Computed values

compound, space group, measured, method, remark, result
PrDy3CoS7, "Cm, #8", -, DFT-PBE, 4f levels left out, "calculated E_g sampled on the k-grid (possibly larger than the full-zone gap, set to 0 when less than 0.1 eV) 0.00 eV"
spinel MgAl2S4, -, "MgAl2S4 (Pnma): optical gap = 4.33 eV (at 13 K, by optical absorption, on a single crystal)", DFT-HSE06, -, calculated lowest direct bandgap 3.546 eV